Simulation summary

Calculations on Sn4AsF4Cl in Cm, monoclinic with hybrid DFT (HSE06) yield a theoretical band gap Eg of 1.01 eV.
With DFT-PBEsol, we obtain for 4H-germanium (biaxial ε∥ = -1%, (0001) plane) an E_strain of 2.356 meV/atom and a mean in-plane normal stress in the tension-positive convention of -1.637 GPa.
With DFT-PBEsol, we obtain for LaCu2 in P6/mmm, hexagonal (biaxial ε∥ = -1.5%, (11-20) plane) a mean atomic volume of 19.5 Å³/atom. In the lab, unstrained LaCu2 (P6/mmm) shows a volume of 20.76 Å³/atom (diffraction).
With DFT-PBEsol, we obtain for RbMnTe2 in I-4m2 (+3% biaxial strain in the (100) plane) a density of electronic states g(E) within roughly 0.2 eV on either side of the Fermi level of 0.427 states/eV per atom, a mean magnitude of the group velocity on the Fermi surface of 3.610 10⁵ m/s, a spin polarization near EF of 99.68 % and a largest atomic spin magnetic moment of 4.024 Bohr magnetons.